Calculations on trigonal Cu2MgS2 (copper magnesium sulfide) [P-3m1, #164] with r2SCAN meta-GGA yield a theoretical density of 4.65 g/cm^3, a ΔE vs. competing phases of 60 meV atom⁻¹ and a cohesive energy of 3.82 eV atom⁻¹. Calculations on Mn4As2Te [I-4m2] with r2SCAN+rVV10 yield a theoretical density of 5.08 g/cm^3, a ΔE vs. competing phases of 37 meV atom⁻¹ and a cohesive energy of 3.63 eV atom⁻¹. Calculations on orthorhombic CaMgSi (calcium magnesium silicide) [Pnma, #62] (element: H) with r2SCAN meta-GGA yield an average binding energy of inserted H of 0.02 eV. With r2SCAN meta-GGA, we obtain for monazite-type CaSO4 [P21/c] an ε_∞ (r2SCAN) of 2.70. Measurements on CaSO4 (anhydrite, Cmcm) find an electronic permittivity of 2.5 (polycrystal, optical frequencies). Calculations on RbPbF3 [R3c] with r2SCAN meta-GGA yield a volume of 20.5 Å³ per atom. With r2SCAN meta-GGA, we obtain for monoclinic Ti4P7 (titanium phosphide) [Pm, #6] a calculated energy band gap of 0.00 eV. Calculations on tetragonal ordered Ba1.5Sr0.5NbMoO6 [I-42d, #122] with r2SCAN meta-GGA yield a highest magnetic moment on any atom of 1.34 Bohr magnetons, a saturation magnetization of 0.00 T and a ferromagnetic stabilization energy relative to the lowest competing magnetic order of -204.1 meV per magnetic atom. With DFT (PBE), we obtain for cubic Ta-Re compound TaRe [Fd-3m, #227] a volume of 16.3 Å³ per atom. With r2SCAN meta-GGA, we obtain for orthorhombic Cs2LiVS4 (cesium lithium vanadium sulfide) [Fddd, #70] a ΔE_f of -1.42 eV atom⁻¹. Calculations on triclinic FeNbV2O7 (iron niobium vanadium oxide) [P-1, #2] with r2SCAN+U yield a volume of 10.8 Å³ per atom. Calculations on cubic Sm2MgS4 (samarium magnesium sulfide) [Fd-3m, #227] with DFT (PBE) yield a volume of 26.3 Å³ per atom. With r2SCAN meta-GGA, we obtain for tetragonal Tl2Mn3Se4 (thallium manganese selenide) [P42/mcm, #132] a calculated E_g^dir of 1.80 eV. With r2SCAN+U, we obtain for orthorhombic MnCr2SbO8 [Imm2, #44] a calculated E_g^dir of 0.49 eV. With r2SCAN meta-GGA, we obtain for Ti4Mn3Cu [Im-3m] (no spin) a theoretical density of 6.59 g/cm^3, a cohesive energy of 4.09 eV atom⁻¹ and a D(E_F) of 1.057 per eV per atom. Calculations on LuSbTe [P4/nmm] (no spin) with r2SCAN meta-GGA yield a rigidity modulus of 35 GPa and an E-modulus of 89 GPa. With r2SCAN+rVV10, we obtain for Cu5Se2S10 [P2/m] a calculated energy band gap of 0.00 eV. Calculations on orthorhombic Co2V2O7 (cobalt(II) pyrovanadate) [Fdd2, #43] with r2SCAN+U yield a volume of 12.9 Å³ per atom. In the lab, Co2V2O7 (P21/c) shows a volume of 11.71 Å³/atom (diffraction). Calculations on monoclinic TlCuPt2O4 (thallium copper platinum oxide) [C2/m, #12] with r2SCAN+rVV10 yield a volume of 13.5 Å³ per atom. With r2SCAN+U, we obtain for triclinic Co19O20 (cobalt oxide) [P1, #1] a ΔE_f of -1.18 eV atom⁻¹. Calculations on monoclinic TaIr3Ge4 (tantalum iridium germanide) [Pm, #6] (spin-restricted) with r2SCAN meta-GGA yield a volume of 16.1 Å³ per atom. Calculations on rhombohedral LaAlO3 [R-3c] with r2SCAN meta-GGA yield a theoretical density of 6.52 g/cm^3, a ΔE vs. competing phases of -69 meV atom⁻¹ and a cohesive energy of 6.82 eV atom⁻¹. Measurements on it find a density of 6.51 g/cm³ (pseudocubic perovskite, single crystal, 298 K). Calculations on orthorhombic LiPO3 (lithium metaphosphate) [Aem2, #39] with DD-r2SCANH yield a calculated energy band gap of 10.29 eV. Calculations on CaCO3 [Ama2] with DFT (PBE) yield a ΔE_f of -2.23 eV atom⁻¹. As measured, CaCO3 (calcite, R-3c) has a formation enthalpy of -1206.9 kJ/mol, or -2.5018 eV/atom (298 K). Calculations on SrNi2Ge [P63/mmc] with r2SCAN meta-GGA yield a net magnetic moment μ of 0.00 μB/atom.